DFT results

When body-centered cubic molybdenum is calculated with WC, the density of states within about 0.4 eV of the Fermi level is 0.635 states/eV per atom.
We ran r²SCAN on fluorite-type cobalt disilicide (under 5 GPa pressure) and found that its calculated band gap is 0.0 eV.
When hcp cadmium (under uniaxial strain of +0.8% in the [0001] direction) is calculated with GGA-PBEsol, the volume is 21 Å³/atom. In the lab, unstrained Cd (P63/mmc) shows a volume of 21.59 Å³/atom (diffraction).
When hcp Mg (space group P63/mmc) (+1.5% biaxial strain in the (0001) plane, other dimensions held) is calculated with r²SCAN, the lowest optical phonon at the zone centre (negative if imaginary) is 133.4 cm⁻¹, the resistivity from phonons at 300 K (in the basal plane) is 4.565 μΩ cm, the resistivity from phonons at 300 K (along c) is 4.125 μΩ cm, the electron-phonon coupling constant λ is 0.245 and the electrons' mean free path at 300 K is 25.32 nm. When unstrained Mg (P63/mmc) is measured, the resistivity is 3.94 μΩ cm (single crystal, along c, 300 K) and the electron–phonon coupling constant is 0.35. When unstrained Mg (hcp, P63/mmc) is measured, the resistivity is 4.5 μΩ cm (in the basal plane, 293 K).